Task: estimate the r2SCAN meta-GGA result for half-Heusler VNiSb.
Answer: maximum site-projected spin moment 2.022 Bohr magnetons

Q: What does DFT (PBE) give for LiGdOS (P4/nmm) ((001) biaxial strain, ε = +1%)?
A: The maximum site-projected spin moment is 6.771 Bohr magnetons, the E_strain is 1.456 meV/atom and the average in-plane stress (tensile positive) is 1.604 GPa.

Q: What does DFT (PBEsol) give for NiAs-type MnSe (P6_3/mmc) ((0001) biaxial strain, ε = -1%)?
A: The maximum site-projected spin moment is 3.756 Bohr magnetons, the E_strain is 1.122 meV/atom and the average in-plane stress (tensile positive) is -1.036 GPa.

Q: What does DFT (PBEsol) give for B-type Gd2O3 ((001) biaxial strain, ε = -3.6%)?
A: The maximum site-projected spin moment is 6.779 Bohr magnetons, the E_strain is 34.72 meV/atom and the average in-plane stress (tensile positive) is -11.05 GPa.

Task: estimate the r2SCAN meta-GGA result for VCl3 (R-3) (remark: not the ground state).
Answer: maximum site-projected spin moment 1.755 Bohr magnetons

Q: What does DFT (PBEsol) give for Ba2CaOsO6 (Fm-3m) (at a pressure of 3 GPa) (remark: doubtful)?
A: The maximum site-projected spin moment is 0.640 Bohr magnetons.

Task: estimate the r2SCAN meta-GGA result for CdMnSe2 (I-42d).
Answer: maximum site-projected spin moment 4.330 Bohr magnetons

Task: estimate the DFT (PBE) result for Pr2TiAlO6 (R-3) (ε_[0001] = -1%, uniaxial).
Answer: maximum site-projected spin moment 2.123 Bohr magnetons

Q: What does LDA+U give for WV2MoO10 (P-4) (ε_[100] = -1%, uniaxial)?
A: The maximum site-projected spin moment is 0.985 Bohr magnetons.

Task: estimate the r2SCAN meta-GGA result for V2S3O10 (C2/c).
Answer: maximum site-projected spin moment 1.880 Bohr magnetons

Q: What does r2SCAN meta-GGA give for CuCoMnF6 (P-31c)?
A: The maximum site-projected spin moment is 4.520 Bohr magnetons.

Q: What does DFT (PBE) give for TcMn2Ga2Al10 (Cm)?
A: The maximum site-projected spin moment is 0.820 Bohr magnetons.

Task: estimate the WC result for CrBr3 (R-3) (ε_[1-100] = -0.5%, uniaxial).
Answer: maximum site-projected spin moment 3.087 Bohr magnetons
When unstrained CrBr3 (rhombohedral layered, R-3) is measured, the ordered moment is 2.74 μB (for Cr, 6 K, neutron powder diffraction).

Q: What does PBEsol+U give for VZrN2Cl (F222)?
A: The maximum site-projected spin moment is 1.932 Bohr magnetons.

Q: What does HSE06 hybrid DFT give for BiFeO2S (P4mm) (ε_[110] = +4.5%, uniaxial)?
A: The maximum site-projected spin moment is 3.905 Bohr magnetons.

Task: estimate the HSE03 result for Pb2HfRuO6 (I4/m) (+2.4% biaxial strain in the (110) plane).
Answer: maximum site-projected spin moment 1.554 Bohr magnetons

Task: estimate the r2SCAN meta-GGA result for Sr2CrMnO5 (Ima2).
Answer: maximum site-projected spin moment 3.940 Bohr magnetons

Q: What does DFT (PBEsol) give for RuFeAl2 (P4/mmm) (at 4 GPa) (remark: doubtful)?
A: The maximum site-projected spin moment is 0.813 Bohr magnetons.

Task: estimate the r2SCAN meta-GGA result for Mn3Fe2O6 (P1).
Answer: maximum site-projected spin moment 4.450 Bohr magnetons

Q: What does LDA+U give for Bi2RuAlO6 (R-3)?
A: The maximum site-projected spin moment is 0.703 Bohr magnetons.

Task: estimate the DFT (PBEsol) result for CrSnF6 (R-3) (lattice fixed to that of CuSnF6) (remark: doubtful).
Answer: maximum site-projected spin moment 2.816 Bohr magnetons

Task: estimate the DFT (PBE) result for Na2NiTiO4 (P2/m).
Answer: maximum site-projected spin moment 1.552 Bohr magnetons

Q: What does PBE+U give for Ta3V4ReO20 (Pm)?
A: The maximum site-projected spin moment is 0.990 Bohr magnetons.

Task: estimate the PBE+U result for MgFe3Cr8O16 (P-4m2).
Answer: maximum site-projected spin moment 3.700 Bohr magnetons

Task: estimate the DFT (PBEsol) result for CeRuPO (P4/nmm).
Answer: maximum site-projected spin moment 0.411 Bohr magnetons

Q: What does PBE+U give for CdFeSi2O6 (C2/c)?
A: The maximum site-projected spin moment is 3.760 Bohr magnetons.

Task: estimate the DFT (PBEsol) result for ZnMn3O7 (R-3) (+2% biaxial strain in the (0001) plane).
Answer: maximum site-projected spin moment 2.453 Bohr magnetons, E_strain 8.440 meV/atom and average in-plane stress (tensile positive) 6.637 GPa

Q: What does DFT (PBE) give for V2STe2 (P3m1)?
A: The maximum site-projected spin moment is 1.041 Bohr magnetons.

Task: estimate the r2SCAN meta-GGA result for NaV3Fe2O8 (R3m).
Answer: maximum site-projected spin moment 4.100 Bohr magnetons

Task: estimate the revPBE result for EuIr2Ge2 (I4/mmm).
Answer: maximum site-projected spin moment 6.658 Bohr magnetons

Q: What does DFT-LDA give for Cr4OS3Br4 (Pmm2)?
A: The maximum site-projected spin moment is 2.840 Bohr magnetons.

Q: What does DFT (PBEsol) give for HfZr2VSe8 (Amm2)?
A: The maximum site-projected spin moment is 1.136 Bohr magnetons.